1. CoNi (space group R-3m): DFT-r2SCAN computed band gap 0.00 eV
2. CaY2Ge4O12 (space group Cmme): DFT-r2SCAN computed band gap 4.10 eV
3. TlInTe (space group P21/c): r²SCAN+rVV10 computed band gap 0.00 eV
4. Gd2O2Se (space group P-3m1): DFT-HSE06 computed band gap 3.20 eV [measured: band gap 3.6 eV (powder)]
5. BaTa4O6 (space group P4/mmm): r²SCANh computed band gap 0.00 eV
6. Ge2TeS (space group R-3m): DFT-HSE06 computed band gap 0.50 eV
7. Ba3CoO5 (space group I4/mcm): DFT-HSE06 computed band gap 1.91 eV
8. In3O3(BO3) (space group Cm): an optimally tuned hybrid with spin-orbit coupling computed band gap 3.85 eV
9. BiTiNbO6 (space group P1): DD-r²SCANH with spin-orbit coupling computed band gap 3.87 eV
10. Ca2Nb2O7 (space group C2/m): G0W0 with spin-orbit coupling computed band gap 6.56 eV [measured: Ca2Nb2O7 (phase not stated): band gap 4.3 eV (powder)]
11. MgSc2O4 (space group Imma): DD-RSH-CAM computed band gap 7.83 eV
12. Cd2B2O5 (space group P-1): DFT-HSE06 computed band gap 4.32 eV
13. BaGe6N8 (space group Imm2), spin-unpolarized: DFT-r2SCAN computed band gap 3.44 eV
14. 1T-NbTe2: r²SCAN+rVV10 computed band gap 0.00 eV [measured: NbTe2 (C2/m): band gap 0 eV (a metal, no gap)]
15. P2S3 (space group Pnma): HSE06+D3 computed band gap 1.18 eV
16. Mg2Si (space group Fm-3m): DD-r²SCANH computed band gap 0.70 eV [measured: band gap 0.77 eV (extrapolated to 0 K)]
17. BaSr2O (space group Fd-3m): DFT-r2SCAN computed band gap 0.00 eV
18. Mg2ZnTe3 (space group Cc): evGW0 computed band gap 3.62 eV
19. Ti2SnO6 (space group P-31m): DFT-HSE06 computed band gap 3.47 eV
20. KMgAsO4 (space group R-3): DD-r²SCANH with spin-orbit coupling computed band gap 8.31 eV
21. Sm3GaS6 (space group Cmc21): DFT-HSE06 (remark: 4f levels left out) computed band gap 2.95 eV
22. In2Sb2C4N2H16S7 (space group C2/c): DFT-HSE06 computed band gap 3.66 eV
23. Mg2CdZnSe4 (space group I-42m): DFT-HSE06 computed band gap 2.67 eV
24. half-Heusler YPtSb: r²SCANh computed band gap 0.92 eV [measured: band gap 0.16 eV (high-temperature resistivity)]